Calculated properties

(001) hafnium diselenide surface in #14, 13.2 Å film
functional: HSE06@PBE
calculated smallest direct gap: 1.905 eV
experiment: bulk HfSe2 (1T, P-3m1): smallest direct gap = 2.02 eV (reflectivity)

AgGaNBr in #160
functional: r2SCAN+D3(BJ)-ATM+SOC
remark: doubtful: the gap is so narrow that the bands may be crossed or inverted
calculated smallest direct gap: 0.036 eV

InGaP2 in P3m1, (11-20) surface, 6.1 Å film
functional: HSE06
calculated smallest direct gap: 2.133 eV
experiment: bulk InGaP2 (alloy, F-43m): band gap = 1.9 eV (295 K)

SrCa2F6, (110) slab, about 10 Å thick ({111} on the underlying cubic axes), with Br for the outermost F
functional: PBE0@PBE
calculated smallest direct gap: 6.213 eV

Bi2Sb4Te9 in #8, free-standing 2D crystal, 1 layer
functional: r2SCAN+D3(BJ)
calculated smallest direct gap: 1.107 eV

yttrium orthoaluminate, (11-20) slab, about 11 Å thick (on the ordered crystal's own axes), with S for the outermost O
functional: HSE06@PBE
calculated smallest direct gap: 4.596 eV

(110) ordered Ge0.5Si0.5O2 surface in #20, 15.2 Å film
functional: HSE06@PBE
calculated smallest direct gap: 6.044 eV

Zn2SSe in R3m, (11-20) surface, 7.9 Å film
functional: rev-vdW-DF2
calculated smallest direct gap: 1.994 eV